{"formula": "Sn4Se3S5", "sg": "Cm", "experiment": "SnS1.25Se0.75 (alloy, P-3m1): optical gap = 1.71 eV (300 K, piezoreflectance)", "xc": "HSE06 hybrid DFT", "calculated direct gap E_g^dir [eV]": 1.31}
{"formula": "ordered MgTe0.5Se0.5", "sg": "P63/mmc, #194", "xc": "r2SCAN+rVV10", "calculated direct gap E_g^dir [eV]": 2.13}